r²SCAN gives EuPd3B (space group Pm-3m) a theoretical band gap of 0.00 eV.

r²SCAN predicts that MgVO3 (space group Cmcm) has a formation energy of -2.85 eV/atom.

GGA-PBEsol gives BaCuPO4 (space group I-4) a formation energy of -2.11 eV/atom.

MACE-MPA-0 (machine-learned potential) predicts that MgIrZn2O6 (space group R3) (at 5 GPa) has a volume of 10.5 Å³/atom.

HSE gives Hf5ZrZn2O2 (space group Amm2) (at 16 GPa) a theoretical band gap of 0.00 eV.

r2SCAN+rVV10 predicts that Sn4AtI7 (space group Cm) (on the lattice of Pb4AtI7) has a hole mass (harmonic mean over directions) of 1.229 m_e.

GGA-PBEsol predicts that Sc6MoO12 (space group R-3) has an elastic constant C13 of 115.6 GPa, an elastic constant C33 of 314.5 GPa, an elastic constant C44 of 93.12 GPa, a Poisson's ratio (Hill average) of 0.311, a longitudinal speed of sound in a polycrystal of 7.941 km/s and a transverse speed of sound in a polycrystal of 4.162 km/s.

PBEsol+D3(BJ) predicts that CsRb2I3Br6 (space group C2/m) has an electron effective mass of 0.70 m_e.

HSE predicts that Nb2PdSe4 (space group C2/m) has a density of states within about 0.2 eV of the Fermi level of 0.302 states/eV per atom.

GGA-PBEsol predicts that PrMo2Si2C (space group P4/mmm) (-0.75% biaxial strain in the (001) plane) has a volume of 15.7 Å³/atom. As measured, unstrained PrMo2Si2C (P4/mmm) has a volume of 16.01 Å³/atom (295 K, diffraction).

GGA-PBEsol predicts that HfZr3O8 (space group P1) (+0.75% biaxial strain in the (001) plane) has a volume of 11.3 Å³/atom.

r2SCAN+D3(BJ) predicts that ZrSn4S4Se6 (space group P3m1) has a formation energy of -0.73 eV/atom.